DFT results

According to r2SCAN+rVV10, alpha-PbO [P4/nmm] (+1.5% uniaxial strain along [001]) has an average volume per atom of 20.1 Å3/atom. Experiment gives unstrained PbO (P4/nmm) a volume of 19.88 Å³/atom (300 K, diffraction).
According to r2SCAN, BaSr2NiO4 [C2/c] has an average volume per atom of 16.5 Å3/atom.
According to HSE06+D3(BJ), Lu3BiO4Br4 [I4mm] has an average volume per atom of 19.1 Å3/atom.
According to GFN1-xTB (tight binding), anatase titanium dioxide has an average volume per atom of 10.2 Å3/atom. Experiment gives it a volume of 11.17 Å³/atom (diffraction).
At the HSE06 level, orthorhombic HfZr3CN3 [Pmm2] shows an average volume per atom of 12.0 Å3/atom.
According to PBEsol, Mo2WB6 [R-3m] has an average volume per atom of 8.7 Å3/atom.
At the PBEsol level, tetragonal InGa2P2As [I-4m2] (3 GPa) shows an average volume per atom of 21.8 Å3/atom.
At the PBEsol level, trigonal Li3LuSc2Te6 [P-31m] shows an average volume per atom of 25.2 Å3/atom.
At the PBEsol level, tetragonal YSc2InN4 [I4/mmm] shows an average volume per atom of 12.4 Å3/atom.
According to r2SCAN, tetragonal InAl2P2Sb [I-4m2] has an average volume per atom of 25.0 Å3/atom.
At the PET-OMAD-S (machine-learned potential) level, monoclinic ordered BeSn0.5Ge0.5SbAs [C2] shows an average volume per atom of 23.5 Å3/atom.
According to PBEsol, tetragonal CaLa2Zn [P4/mmm] (+0.8% (100) biaxial strain) has an average volume per atom of 31.7 Å3/atom.
At the LDA level, In2SbP [P-4m2] shows an average volume per atom of 29.0 Å3/atom.
At the PBEsol level, tetragonal Mg2NbPd3 [P4/mmm] (+1% (100) biaxial strain) shows an average volume per atom of 15.7 Å3/atom.
At the r2SCAN level, monoclinic Ge2BiSbSe5 [Cm] shows an average volume per atom of 27.6 Å3/atom.
At the r2SCAN-L level, tetragonal Co2HfSi2 [I4/mmm] shows an average volume per atom of 13.1 Å3/atom.